Computed values

DFT-HSE06 predicts that PdGa2 (I4/mcm) has a lowest zone-center optical phonon frequency (negative if imaginary) of 68.92 cm^-1.
DFT-r2SCAN gives monoclinic Y2SrF8 (C2/m) ([001] axis strained by -1.5%, remaining dimensions unchanged) an average nearest-neighbor distance of 2.268 angstrom, a minimum first-shell distance around Sr of 2.523 angstrom and a maximum first-shell Sr–neighbour separation r_max of 2.826 angstrom.
DFT-r2SCAN predicts that monoclinic SnPbTeSe (P2_1/m) (shear strain of +2.4% between the [100] and [010] directions) has an average nearest-neighbor distance of 3.046 angstrom, a minimum first-shell distance around Pb of 3.119 angstrom and a maximum first-shell Pb–neighbour separation r_max of 3.255 angstrom.
DFT-PBEsol predicts that orthorhombic PdTi martensite (biaxial ε∥ = +2.4%, (100) plane) (remark: without LO-TO splitting) has a highest-frequency Γ mode without LO–TO splitting of 242 cm^-1.
DFT-HSE06 predicts that tetragonal BiCdSrF (P4/nmm) ([110] axis strained by +2%, remaining dimensions unchanged) has a theoretical bandgap of 0.81 eV.
optPBE-vdW gives monoclinic CdZnAs4 (P2/m) a cell volume per atom of 22.2 Å³/atom.
LDA (VWN) predicts that hexagonal BiInO2 (P6_3/mmc) (biaxial ε∥ = -1.2%, (11-20) plane) has a N(E) within ~0.2 eV of EF of 0.146 states/eV per atom.
DFT-r2SCAN gives trigonal Al3BN2As2 (P3m1) (using the Al3BN2P2 cell parameters) a N(E) within ~0.2 eV of EF of 0.084 states/eV per atom.
DFT-PBEsol gives monoclinic Zn3Cd2MgSe6 (Cm) a K0 of 56 GPa.
SevenNet-0 (machine-learned potential) gives trigonal B3GaAs4 (P3m1) a heat of formation of 0.00 eV atom⁻¹.
PET-OMat-S (machine-learned potential) predicts that rhombohedral Al2In3P5 (R3m) has a cell volume per atom of 24.1 Å³/atom.
DFT-PBEsol gives tetragonal ZnNiCo2N (P4/mmm) (remark: without LO-TO splitting) a highest-frequency Γ mode without LO–TO splitting of 624 cm^-1.
revTPSS gives hexagonal GaW2C (P6_3/mmc) (3 GPa) a N(E) within ~0.2 eV of EF of 0.544 states/eV per atom.
DFT-r2SCAN predicts that orthorhombic SnInAgTi (Pmmm) has a heat of formation of -0.10 eV atom⁻¹.
HSEsol gives orthorhombic Ti4N3 (Cmmm) (ε_[010] = -2.25%, uniaxial) a theoretical bandgap of 0.00 eV.
DFT-HSE06 gives hexagonal titanium(II) selenide (P6_3/mmc) ([0001] axis strained by +1%, remaining dimensions unchanged) a N(E) within ~0.2 eV of EF of 0.344 states/eV per atom, a ⟨vF⟩ of 3.100 10⁵ m/s, an E_strained − E_unstrained of 1.369 meV atom⁻¹ and a longitudinal stress in uniaxial tension (+) or compression (−) of 2.775 GPa.
DFT-r2SCAN gives trigonal Al4CuAg2Ir (P3m1) (ε_[11-20] = -1.6%, uniaxial) a unit-cell parameter a of 4.234 angstrom, a length of lattice vector c of 8.160 angstrom, a density of 7.693 g/cc, an average nearest-neighbor distance of 2.541 angstrom, a minimum first-shell distance around Cu of 2.425 angstrom and a maximum first-shell Cu–neighbour separation r_max of 2.981 angstrom.
DFT-HSE06 predicts that rhombohedral CaB2SiO6 (R-3) has a unit-cell parameter a of 4.610 angstrom, a length of lattice vector c of 15.39 angstrom, a density of 3.268 g/cc and an average nearest-neighbor distance of 1.514 angstrom.
DFT-r2SCAN predicts that monoclinic Ga2In2AsP2Sb (P2) (biaxial ε∥ = +1%, (100) plane) has an E_strained − E_unstrained of 1.560 meV atom⁻¹ and an average in-plane stress (σxx + σyy)/2 (tensile > 0) of 0.963 GPa.
vdW-DF-cx gives rhombohedral Sn2GaCuO6 (R3) (remark: doubtful: the average over energy may be far from the value at the Fermi level itself, and can even change the other way) a N(E) within ~0.2 eV of EF of 0.754 states/eV per atom.
DFT-HSE06 predicts that tetragonal AgKH2F4 (I422) (remark: without LO-TO splitting) has a highest-frequency Γ mode without LO–TO splitting of 1338 cm^-1.
optB88-vdW predicts that monoclinic Ge7S2Se2Te3 (C2/m) has a cell volume per atom of 25.1 Å³/atom.
DFT (LDA) predicts that cubic Ir2ZrSc (Fm-3m) (remark: without LO-TO splitting) has a highest-frequency Γ mode without LO–TO splitting of 261 cm^-1.
DFT-PBEsol predicts that tetragonal Cd6S3Se2Te (P-4m2) has a K0 of 54 GPa.
DFT-r2SCAN predicts that trigonal Al3NiRu2 (P-3m1) ((0001) in-plane biaxial strain of +4.5%, no out-of-plane cell relaxation) has a N(E) within ~0.2 eV of EF of 0.242 states/eV per atom, an E_strained − E_unstrained of 71.70 meV atom⁻¹ and an average in-plane stress (σxx + σyy)/2 (tensile > 0) of 18.01 GPa.
HSEsol+SOC predicts that rhombohedral lead metastannate (R-3) has a theoretical bandgap of 4.15 eV. Measurements on PbSnO3 (Fd-3m) find a band gap of 2.8 eV (powder, UV-vis diffuse reflectance).
r2SCAN+rVV10+SOC gives LaH2I (P-3m1) (+5.4% shear strain between [11-20] and [0001]) an E_strained − E_unstrained of 1.551 meV atom⁻¹ and a τ of 0.415 GPa.
DFT-HSE06 gives orthorhombic TiLi2K2Se4 (C222) a theoretical bandgap of 2.80 eV.
DFT-HSE06 predicts that tetragonal Co4CuFeSc2C2 (I4/mmm) (4 GPa) has a theoretical bandgap of 0.00 eV.
B1WC gives NdTeF (Cmme) a maximum spin magnetic moment on a single atom of 2.887 Bohr magnetons.
PBEsol+D3 predicts that tetragonal ZnHg2CdTe4 (P-4m2) (biaxial ε∥ = +1%, (110) plane) has an E_strained − E_unstrained of 0.800 meV atom⁻¹ and an average in-plane stress (σxx + σyy)/2 (tensile > 0) of 0.415 GPa.
MACE-MPA-0 (machine-learned potential) gives orthorhombic Hf2PbSrS6 (Imm2) a cell volume per atom of 23.9 Å³/atom.